{"compound": "Au₄AgCa₂Sb₃", "space_group": "P-4m2, #115", "method": "DFT-HSE06", "computed energy band gap [eV]": 0.00}
{"compound": "In₂PSb", "space_group": "R3m, #160", "method": "HSE03", "computed energy band gap [eV]": 0.00}
{"compound": "CaS2", "space_group": "Immm", "method": "PBEsol+D3(BJ)", "remark": "doubtful: the gap is so narrow that the bands may be crossed or inverted", "computed energy band gap [eV]": 0.13}
{"compound": "Co₆AlP₄", "space_group": "P-6m2, #187", "method": "DFT-r2SCAN", "computed energy band gap [eV]": 0.00}
{"compound": "LiLu2NbO6", "space_group": "R3", "method": "DD-r²SCANH", "computed energy band gap [eV]": 6.56}
{"compound": "SnZn₂Se₄", "space_group": "P-42m, #111", "method": "HISS+SOC", "computed energy band gap [eV]": 1.78}
{"compound": "orthorhombic CuGeO3", "space_group": "Pmma", "system": "+1% biaxial strain in the (001) plane, other dimensions held", "method": "vdW-DF2", "remark": "not the ground state", "computed energy band gap [eV]": 0.00, "measured": "unstrained CuGeO3 (orthorhombic chain germanate, Pmma): band gap = 3.5 eV (optical absorption)"}
{"compound": "Ga₂CdO₄", "space_group": "P-42m, #111", "system": "+1.2% (001) biaxial strain", "method": "DFT (LDA)", "computed energy band gap [eV]": 1.36, "measured": "unstrained Ga2CdO4 (Fd-3m): band gap = 3.5 eV (powder, diffuse reflectance)"}
{"compound": "K2LiAlH6", "space_group": "Fm-3m", "method": "DFT-HSE06", "computed energy band gap [eV]": 3.51}
{"compound": "RbCaBr3", "space_group": "Pm-3m", "method": "optB88-vdW", "computed energy band gap [eV]": 4.08}
{"compound": "Mo₂NbSi₆", "space_group": "C222, #21", "system": "+1% (001) biaxial strain", "method": "DFT-HSE06", "computed energy band gap [eV]": 0.00}
{"compound": "AuScGe", "space_group": "F-43m, #216", "system": "+0.8% [111] uniaxial strain", "method": "DFT-HSE06", "computed energy band gap [eV]": 0.47}